First-principles data

With HSE06, we obtain for ScAgSiSn (space group Pmmm) (remark: without LO-TO splitting) a top zone-centre optical mode of 267 1/cm.
Calculations on Ti4Sc2O11 (space group #12) with r²SCAN+D3(BJ)-ATM yield an atomic volume of 12 Å^3/atom.
With SG4, we obtain for TaV3N (space group #221) an electronic density of states near the Fermi level (within about 0.2 eV) of 1.059 states/eV per atom.
Calculations on ZnP2 (space group #98) with evGW0@r²SCAN yield a calculated minimum direct band gap of 2.825 eV. In experiments on ZnP2 (P43212), the smallest direct gap is 2.46 eV (at an unstated temperature).